{"formula": "tetragonal CdAgLiSiS4", "sg": "I-4", "xc": "HSE06 hybrid DFT", "calculated band gap [eV]": 3.16}
{"formula": "rhombohedral InYO3", "sg": "R-3", "experiment": "InYO3 (P63cm): band gap 3.8 eV (powder, diffuse reflectance edge)", "xc": "HSE06+D3", "calculated band gap [eV]": 4.79}
{"formula": "monoclinic ordered IrGe0.5Si0.5", "sg": "P2_1", "xc": "r2SCAN meta-GGA", "calculated band gap [eV]": 0.00}
{"formula": "cubic BiLiSe2", "sg": "Fd-3m", "xc": "r2SCAN+rVV10", "calculated band gap [eV]": 1.85}
{"formula": "rhombohedral Y2Te2S", "sg": "R-3m", "xc": "HSE06+D3", "calculated band gap [eV]": 0.78}
{"formula": "monoclinic Th3SbN3", "sg": "C2/m", "xc": "G0W0 with spin-orbit coupling", "calculated band gap [eV]": 1.32}
{"formula": "orthorhombic YLuCaO4", "sg": "Pnma", "xc": "r2SCAN meta-GGA", "calculated band gap [eV]": 3.81}
{"formula": "cubic ordered Ga0.75Al0.25Sb", "sg": "P-43m", "xc": "HSE06 hybrid DFT", "calculated band gap [eV]": 1.06}